Calculated properties

| Compound | Space group | Case | Functional | Remark | Refr. index | Optical birefringence | experiment |
|---|---|---|---|---|---|---|---|
| beryl (Al2Be3Si6O18) | - | - | HSEsol | of the electrons alone, at long wavelengths | 1.55 | 0.00202 | refractive index 1.575 (beryl, single crystal, at 589 nm, mean index, emerald variety), size of the birefringence 0.006 (beryl, single crystal, at 589 nm) |
| gamma-CuBr | F-43m | - | RPBE | of the electrons alone, at long wavelengths | 2.40 | 0.000 | refractive index 2.116 (at 589 nm) |
| zinc-blende BP | F-43m | - | revPBE | of the electrons alone, at long wavelengths | 3.03 | 0.000 | refractive index 3.1 (at 589 nm) |
| TiBa2Ge2O8 | Cmm2 | - | PBE0 | of the electrons alone, at long wavelengths | 1.76 | 0.0161 | - |
| GdFeO3 | Pnma | - | B3LYP | of the electrons alone, at long wavelengths | 2.33 | 0.0487 | - |
| SrGeO3 | Pm-3m | on the r2SCAN+D4 structure | r2SCAN | of the electrons alone, at long wavelengths | 2.06 | 0.000 | - |
| PbF2 | Fm-3m | - | revPBE | of the electrons alone, at long wavelengths | 1.79 | 0.000 | refractive index 1.767 (CaF2 type, at 589 nm) |
| barite-type SrSO4 | - | - | revPBE | of the electrons alone, at long wavelengths | 1.64 | 0.00895 | refractive index 1.62 (celestite, at 589 nm), size of the birefringence 0.009 (celestite, single crystal, at 589 nm) |
| TaKO3 | Pm-3m | - | r2SCAN0 | of the electrons alone, at long wavelengths | 2.07 | 0.000 | refractive index 2.216 (single crystal) |
| NaI | Fm-3m | - | HSE06+D3 | of the electrons alone, at long wavelengths | 1.82 | 0.000 | refractive index 1.85 (single crystal) |
| orthorhombic GeS | - | on the r2SCAN+rVV10 structure | HSE06 | on the structure from r²SCAN+rVV10, of the electrons alone, at long wavelengths | 3.19 | 0.137 | refractive index 3.5 (single crystal, 298 K, zero-frequency limit, electronic part only) |
| AgI | F-43m | - | PBE0 | of the electrons alone, at long wavelengths | 2.05 | 0.000 | refractive index 2.2 (miersite, at 589 nm); AgI (iodyrite, P63mc): size of the birefringence 0.01 (single crystal, at 589 nm) |
| Nb3LiO8 | P21/c | - | PBEsol | of the electrons alone, at long wavelengths | 2.38 | 0.107 | - |
| 1:2 ordered perovskite Ta2MgBa3O9 | - | on the r2SCAN+rVV10 structure | r2SCAN | of the electrons alone, at long wavelengths | 2.07 | 0.0233 | - |
| BiCu3O2(SeO3)2Cl | Pmmn | - | LDA | of the electrons alone, at long wavelengths | 3.02 | 0.843 | - |
| rutile TiO2 | P42/mnm | - | HSEsol | of the electrons alone, at long wavelengths | 2.46 | 0.204 | refractive index 2.6 (rutile, single crystal, at 1000 nm), size of the birefringence 0.287 (rutile, at 589 nm) |